Simulation summary

crystal & symmetry & case & theory & result & experiment \\
\hline
tetragonal Ru$_2$Si$_3$ & P$\bar{4}$c2 & -3% strain applied along the [001] axis & GGA-PBEsol & lattice constant a 5.599 Å; lattice parameter c 8.580 Å; D$_{calc}$ 7.072 g/cm3; mean nearest-neighbour distance 2.313 Å; min. Ru–1NN distance 2.289 Å; maximum first-shell Ru–neighbour separation r$_{max}$ 3.018 Å & unstrained Ru2Si3 (tetragonal, P-4c2): density = 6.96 g/cm³ (300 K); unstrained Ru2Si3 (P-4c2): a = 5.526, c = 8.823 Å (diffraction) \\
CaSrTi2O6 & Fm-3m & - & DFT-LDA & theoretical minimum vertical band gap 1.819 eV & - \\
hexagonal ThAl$_2$ & P6/mmm & - & GGA-PBEsol & elastic stiffness constant C$_{13}$ 67.26 GPa; elastic stiffness constant C$_{33}$ 102.3 GPa; elastic stiffness constant C$_{44}$ 82.45 GPa; ν (Hill average) 0.224; v$_L$ (polycrystal) 5.013 km/s; S-wave velocity of the polycrystalline material 2.989 km/s & - \\
rhombohedral NaAuBr$_2$ & R$\bar{3}$m & at 1 GPa & GLLB-SC & average electron effective mass 0.30 m_e & - \\